DFT results

tetragonal NbHfGe2O8 (P422)
functional: AM05
remark: doubtful: it includes the strain energy of another functional's geometry
enthalpy of formation: -2.27 eV atom⁻¹

rhombohedral Ga3PO7 (R3m)
functional: SevenNet-0 (machine-learned potential)
enthalpy of formation: -2.02 eV atom⁻¹

cubic HfV2Si (Fm-3m)
functional: MACE-MPA-0 (machine-learned potential)
enthalpy of formation: -0.17 eV atom⁻¹

1T-titanium(IV) selenide (P-3m1)
functional: PET-OMAD-S (machine-learned potential)
remark: doubtful: it includes the strain energy of another functional's geometry
enthalpy of formation: -1.14 eV atom⁻¹

tetragonal PdCo2Mn (P4mm)
functional: r2SCAN
remark: doubtful: it includes the strain energy of another functional's geometry
enthalpy of formation: -0.12 eV atom⁻¹

tetragonal TiZrBa2O6 (P4/mmm)
functional: r2SCAN
remark: doubtful: it includes the strain energy of another functional's geometry
enthalpy of formation: -3.50 eV atom⁻¹

NaSi2 (P4132)
functional: PBE
remark: doubtful: it includes the strain energy of another functional's geometry
enthalpy of formation: 0.12 eV atom⁻¹

hexagonal ordered Al0.75Ga0.25N (P6_3mc)
functional: PBE
remark: doubtful: it includes the strain energy of another functional's geometry
enthalpy of formation: -1.29 eV atom⁻¹

CsKNaAlH6 (F-43m)
functional: r2SCAN
enthalpy of formation: -0.32 eV atom⁻¹

2H-tantalum disulphide
functional: LDA
remark: doubtful: it includes the strain energy of another functional's geometry
enthalpy of formation: -1.22 eV atom⁻¹
expt.: formation enthalpy = -354 kJ/mol (powder, Kubaschewski's thermochemical tables)

monoclinic TaHf3Se8 (C2/m), sheet, layer count 1
functional: PBE+D3(BJ)
enthalpy of formation: -1.07 eV atom⁻¹

monoclinic SnMg2Li (Cm)
functional: MACE-MPA-0 (machine-learned potential)
enthalpy of formation: -0.14 eV atom⁻¹